Calculated properties

CdHgSe2, (11-20) thin film, about 9 Å thick, with Te for the outermost Se / HSE03 / calculated band gap 1.7 eV
BaS3Se [P21/m], (001) face, 6.8 Å film / PBE0@PBE / calculated band gap 3.0 eV
vacancy-ordered double perovskite Cs2PtCl6 [Fm-3m] / HSEsol / calculated band gap 3.4 eV; vs observed: optical gap 2.16 eV (powder)
N4PSc5 [I4/m] / DFT-PBEsol / calculated band gap 0.0 eV
As2FeNa2Zn [P-4m2] / DFT-PBEsol (remark: not the ground state) / calculated band gap 0.0 eV
AlIn2PSb2 [Cm], (010) face, 6.6 Å film / DFT-PBEsol / calculated band gap 0.3 eV
Br8TaY [P2] / PBE+D3(BJ) / calculated band gap 1.4 eV
GaInNSb [P3m1], (11-20) face, 3.9 Å film / DFT-PBEsol / calculated band gap 1.4 eV
titanium digermanide (TiGe2), (001) thin film, about 11 Å thick, with Mo for the outermost Ti / DFT (LDA) / calculated band gap 0.0 eV
B2 RuAl [Pm-3m], (110) surface, 16.8 Å film / DFT (LDA) / calculated band gap 0.0 eV; vs observed: bulk RuAl (Pm-3m): band gap 0 eV (metallic, no gap)
AsO8PY2 [I-4m2] / HSE06@PBE / calculated band gap 6.3 eV
α-cesium perrhenate / HSE06@PBE / calculated band gap 5.9 eV
akimotoite (magnesium metasilicate) [R-3], (10-11) face, 15.6 Å film / HSE06@PBE / calculated band gap 5.2 eV; vs observed: bulk MgSiO3 (enstatite, Pbca): band gap 8.8 eV (300 K, normal-incidence specular reflectance)
CSi3 [R3m], (11-20) face, 16.5 Å film / DFT-r2SCAN / calculated band gap 0.0 eV
boron arsenide (BAs) [P63/mmc], free-standing 2D crystal, 3 layers / rev-vdW-DF2 (remark: doubtful: the gap is so narrow that the bands may be crossed or inverted) / calculated band gap 0.1 eV; vs observed: bulk BAs (cubic (zinc blende), F-43m): band gap 1.82 eV (single crystal, 300 K, UV-visible absorption)
InLiO [P4/mmm], (110) surface, 10.7 Å film / PW91 / calculated band gap 0.0 eV
WMoO6 [Amm2], sheet, 2 layers / DFT-HSE06 / calculated band gap 0.3 eV
cadmium telluride (CdTe), (110) thin film, about 9 Å thick / HSE06@PBE / calculated band gap 2.0 eV
Be2CCaS [P3m1], (11-20) face, 6.9 Å film / GLLB-SC / calculated band gap 4.0 eV
strontium magnesium fluoride (SrMgF4) [Cmc21] / PBE0@PBE / calculated band gap 9.6 eV
AlSb [F-43m], (110) surface, 13.1 Å film / DFT-PBEsol / calculated band gap 0.6 eV; vs observed: bulk AlSb (zincblende, F-43m): band gap 1.58 eV (300 K)
bismuth antimonide (BiSb), (11-20) thin film, about 9 Å thick, with As for the outermost Sb / HSE06@PBE (remark: doubtful: the step to a band edge, which was taken from another method's bands, may not hold here) / calculated band gap 0.5 eV
Hg2SeTe [P3m1], (11-20) face, 6.7 Å film / DFT-PBEsol / calculated band gap 1.0 eV
Ca2GeHfO6 [Fm-3m] / HSE06@PBE / calculated band gap 6.3 eV